{"formula": "beta-Cu2P2O7", "sg": "C2/m", "case": "-1% biaxial strain in the (100) plane", "xc": "PBEsol", "remark": "not the ground state", "volume [Å3/atom]": 10.9, "observed": "unstrained Cu2P2O7 (C2/m): volume = 10.91 Å³/atom (diffraction)"}
{"formula": "Cd1 O4 Zn3", "sg": "#6", "case": "(001) biaxial strain, ε = +3%", "xc": "PBE", "volume [Å3/atom]": 13.8}
{"formula": "GaS", "sg": "P63mc", "xc": "vdW-DF-C09", "volume [Å3/atom]": 21.5, "observed": "GaS (P63/mmc): volume = 21.57 Å³/atom (diffraction)"}
{"formula": "beta-TaNO", "sg": "P21/c", "xc": "MACE-MPA-0 (machine-learned potential)", "volume [Å3/atom]": 10.9, "observed": "volume = 10.66 Å³/atom (diffraction)"}
{"formula": "Al2 B1 In3 N6", "sg": "#8", "xc": "PBE", "volume [Å3/atom]": 12.3}
{"formula": "SnGeO4", "sg": "Imm2", "xc": "rigid-ion Morse (force field)", "volume [Å3/atom]": 10.7}
{"formula": "C3 Si5", "sg": "#215", "case": "(001) biaxial strain, ε = -3%", "xc": "non-SCC DFTB (tight binding)", "volume [Å3/atom]": 14.2}
{"formula": "LiIrAl2", "sg": "Fm-3m", "xc": "SCAN", "volume [Å3/atom]": 13.3, "observed": "volume = 13.54 Å³/atom (diffraction)"}
{"formula": "sodium germanide", "sg": "#227", "xc": "LDA", "volume [Å3/atom]": 20.3}
{"formula": "rhombohedral molybdenum disulphide", "case": "(0001) biaxial strain, ε = -2%", "xc": "PBE+D3(BJ)", "volume [Å3/atom]": 16.7, "observed": "unstrained MoS2 (R3m): volume = 17.68 Å³/atom (diffraction)"}
{"formula": "Ge5 P8 Si1", "sg": "#6", "xc": "PET-MAD-S 1.6 (machine-learned potential)", "volume [Å3/atom]": 22.9}
{"formula": "niobium mononitride", "sg": "#225", "xc": "LDA", "volume [Å3/atom]": 10.3, "observed": "volume = 10.52 Å³/atom (diffraction)"}